- hexagonal Gd3YCd12 (P-6m2, #187): DFT-HSE06 calculated E_gap 0.0 eV
- tetragonal Rh3Cu5 (I-4m2, #119): rMS-RPBEl calculated E_gap 0.0 eV
- HfTi2Ni4Sb4 (Ama2): DFT-r2SCAN calculated E_gap 0.6 eV
- hexagonal Mn3Se4 (P6_3/m, #176), no spin: DFT-r2SCAN calculated E_gap 0.0 eV
- monoclinic CH3Cl (P2_1/c, #14), at 4 GPa: HSE06+D3(BJ) calculated E_gap 7.0 eV
- trigonal Hg5PbS3Se3 (P3m1, #156): DFT-HSE06 calculated E_gap 0.5 eV
- rhombohedral MnS2 (R-3m, #166): DFT (LDA) calculated E_gap 0.0 eV [lab value: MnS2 (Pa-3): band gap 2.0 eV (approximate value quoted from Zhou et al.)]
- In5N2As3 (R3m): DFT-HSE06 calculated E_gap 0.0 eV
- cubic SnSiO4 (F-43m, #216): PBEsol+D3(BJ) calculated E_gap 2.9 eV
- monoclinic Ge6Se5Te (C2/m, #12), +0.5% uniaxial strain along [010]: DFT-r2SCAN (remark: doubtful: the gap is so narrow that the bands may be crossed or inverted) calculated E_gap 0.1 eV
- monoclinic Co3GaAl2In (C2/m, #12), -4.5% biaxial strain in the (001) plane: SCAN+rVV10 calculated E_gap 0.0 eV
- tetragonal Nb9AsO25 (P4/n, #85): DFT-r2SCAN calculated E_gap 2.7 eV
- rhombohedral Mg2Zn3S2Te3 (R3m, #160): GW (G₀W₀@r2SCAN) calculated E_gap 1.9 eV
- tetragonal Ag5F4Cl (I4/m, #87): MS0 calculated E_gap 0.2 eV
- tetragonal Hf4ZrN4 (I4/m, #87), -0.5% biaxial strain in the (001) plane: DFT-PBEsol calculated E_gap 0.0 eV
- trigonal Li3AgLu4Te8 (P-3m1, #164): DFT-HSE06 calculated E_gap 1.6 eV
- cubic La3RuPb (Pm-3m, #221), on the lattice of La3RuSn: AM05 calculated E_gap 0.0 eV
- trigonal Mg2PbCl6 (P-31m, #162), +1.5% biaxial strain in the (0001) plane: TASK calculated E_gap 5.8 eV
- La5AgSe8 (I-4): SCAN0 calculated E_gap 3.1 eV
- PbCd3S4 (Pm): PBEsol+D3(BJ) calculated E_gap 0.8 eV
- SnPtO4 (I41md): B3PW91 calculated E_gap 2.9 eV
- monoclinic Ag2CdSnTeS2Se (Cm, #8), +1.2% uniaxial strain along [010]: SOGGA calculated E_gap 0.0 eV
- rhombohedral CaPd4In2Sn (R-3m, #166): DFT-HSE06 calculated E_gap 0.0 eV
- cubic Cs2PbHgCl6 (Fm-3m, #225): DFT-PBEsol calculated E_gap 1.2 eV